{"compound": "NbTaO₅", "space_group": "Pmc2₁", "method": "DFT (PBE)", "remark": "doubtful", "electron effective mass m* [mₑ]": 0.79}
{"compound": "ordered BaZr₀.₅Ti₀.₅O₃", "space_group": "Fm3̄m", "system": "at 2.5 GPa", "lab value": "BaZr0.5Ti0.5O3 (alloy, Pm-3m) at ambient pressure: band gap = 3.3 eV (diffuse reflectance)", "method": "hybrid DFT (HSE06)", "calculated energy band gap [eV]": 3.9}
{"compound": "Si₂CGe", "space_group": "Cm", "system": "-1% biaxial strain in the (001) plane", "method": "rVV10", "cell length a [angstrom]": 14.81, "b-axis length [angstrom]": 3.161, "unit cell dimension c [angstrom]": 6.434, "crystal density [g/cm³]": 3.168, "⟨d_NN⟩ [angstrom]": 1.974, "minimum distance from Si to its nearest neighbors [angstrom]": 1.782}
{"compound": "SnMg₂S₄", "space_group": "Pnma", "system": "-1.2% uniaxial strain along [010]", "method": "MACE-MPA-0 (machine-learned potential)", "E(ε) − E(0) [meV per atom]": 0.663, "σ (uniaxial, tension positive) [GPa]": -0.798}
{"compound": "6H-carborundum", "space_group": "P6₃mc", "system": "+1.5% uniaxial strain along [0001]", "method": "PET-OMat-S (machine-learned potential)", "E(ε) − E(0) [meV per atom]": 3.618, "σ (uniaxial, tension positive) [GPa]": 7.417}
{"compound": "AlTh", "space_group": "Cmcm", "system": "+2.4% uniaxial strain along [100]", "method": "DFT (r2SCAN)", "remark": "without LO-TO splitting", "highest optical phonon frequency at Γ [cm^-1]": 342}
{"compound": "cadmium monoxide (CdO)", "space_group": "P4₂/mnm", "lab value": "CdO (monteponite, Fm-3m): bulk modulus = 148 GPa (298 K, isothermal, K' fixed at 4)", "method": "optB88-vdW", "bulk elastic modulus [GPa]": 84}
{"compound": "SnAsSe3", "system": "sheet, +4.8% uniaxial strain in its plane, at right angles to a shortest lattice vector, other dimensions held", "method": "DFT (PBEsol)", "E(ε) − E(0) [meV per atom]": 10.00, "uniaxial stress as force per unit width (positive for tension) [N/m]": 1.604}